niningerite (magnesium sulfide), pressurized to 10 GPa by revTPSS -> hole mass (harmonic mean over directions) 0.499 m_e
ThCr2Si2-type Ni2BaAs2 by optB86b-vdW -> volume 19.8 Å³/atom
antifluorite rubidium selenide by revTPSS -> electron effective mass 0.34 m_e
Zn2Li5 [#166] by r2SCAN meta-GGA -> formation energy -0.10 eV/atom
Mo2TiNb [#65] by r2SCAN meta-GGA (remark: without LO-TO splitting) -> highest zone-center phonon 245 cm-1
cubic boron phosphide, [110], [001] shear strain component = +1.12% by GFN1-xTB (tight binding) -> hole mass (harmonic mean over directions) 0.238 m_e, energy relative to the unstrained cell 0.740 meV/atom, shear stress 1.779 GPa
SnSi3 [#156], +2% (0001) biaxial strain, out-of-plane dimension fixed by DFT (PBE) -> energy relative to the unstrained cell 9.459 meV/atom, mean in-plane stress, positive in tension 3.072 GPa
Al2ScN3 [#156] by DFT (PBEsol) -> bulk modulus 176 GPa
NbWC2 [#44] by SevenNet-0 (machine-learned potential) -> volume 11.2 Å³/atom
α′-Ag3In [Pm-3m], -1% biaxial strain in the (001) plane by DFT (PBEsol) (remark: doubtful: the k-mesh, or the interpolation on it, may be too coarse) -> volume 17.8 Å³/atom [experimental value: unstrained Ag3In (Pm-3m): volume = 17.79 Å³/atom (diffraction)]
Ge3Si [#115], (001) biaxial strain, ε = +1.5% by DFT (PBEsol) -> bulk modulus 68 GPa
BAlN2 [#156] by DFT (PBEsol) (remark: doubtful) -> mean lattice thermal conductivity at 300 K 32.18 W/(m K), lattice thermal conductivity across the c axis at 300 K 26.58 W/(m K), lattice thermal conductivity along the c axis at 300 K 43.39 W/(m K), mean lattice thermal conductivity at 300 K with a single isotope of each element 32.48 W/(m K)
Nb2CSn MAX phase by DFT (PBEsol) -> resistivity from phonons at 300 K (in the basal plane) 12.19 μΩ cm, resistivity from phonons at 300 K (along c) 25.61 μΩ cm, electron-phonon coupling constant λ 0.404, electrons' mean free path at 300 K 7.807 nm [experimental value: resistivity = 57.7 μΩ cm (211 MAX phase, 300 K)]
Zn3MgO4 [#221] by DFT-LDA -> energy of mixing from MgO and ZnO in the Fm-3m structure -6.971 meV/atom
ThCr2Si2-type Co2LaSi2 by DFT (PBEsol) (remark: without LO-TO splitting) -> highest zone-center phonon 388 cm-1
ilmenite CdTiO3 [R-3] by DFT (PBEsol) (remark: without LO-TO splitting) -> highest zone-center phonon 675 cm-1 [experimental value: highest zone-centre phonon = 694 cm⁻¹ (powder, Raman spectroscopy)]
Sr2ZnN2 [I4/mmm] by DFT (PBEsol) -> bulk modulus 73 GPa
NaCl-type lithium iodide, pressurized to 2 GPa by PBE0@PBE -> calculated band gap 6.03 eV [experimental value: LiI (NaCl structure, Fm-3m) at ambient pressure: band gap = 6.1 eV]
AlRhRuNb [#99] by r2SCAN meta-GGA -> density of states within about 0.2 eV of the Fermi level 0.597 states/eV per atom, mean Fermi velocity 4.313 10⁵ m/s, Drude plasma energy (mean over directions) 4.848 eV, Drude plasma energy (in the basal plane) 5.043 eV, Drude plasma energy (along c) 4.431 eV, resistivity times mean free path, ρλ (mean over directions) 10.96 10⁻¹⁶ Ω m²
half-Heusler PtZrGe, at the lattice parameters of TiPtGe by GW (G0W0@PBE) -> calculated smallest direct gap 2.543 eV
magnesium orthosilicate [#227] by PET-MAD-S 1.6 (machine-learned potential) -> mean lattice thermal conductivity at 300 K 29.69 W/(m K), mean lattice thermal conductivity at 300 K with a single isotope of each element 30.59 W/(m K) [experimental value: Mg2SiO4 (forsterite, Pnma): thermal conductivity = 5.12 W/(m K) (average over directions)]
Mo3Au [Fm-3m] by DFT-LDA (remark: doubtful: the cell and its end members may not have kept one structure) -> energy of mixing from Mo and Au in the Im-3m structure 393.8 meV/atom
AlB2-type hafnium diboride, pressurized to 10 GPa by DFT (PBEsol) -> lowest optical phonon at the zone centre (negative if imaginary) 473.8 cm⁻¹, electron-phonon coupling constant λ 0.115, electrons' mean free path at 300 K 55.36 nm
NbTaN2 [#164] by r2SCAN meta-GGA -> lowest optical phonon at the zone centre (negative if imaginary) 103.6 cm⁻¹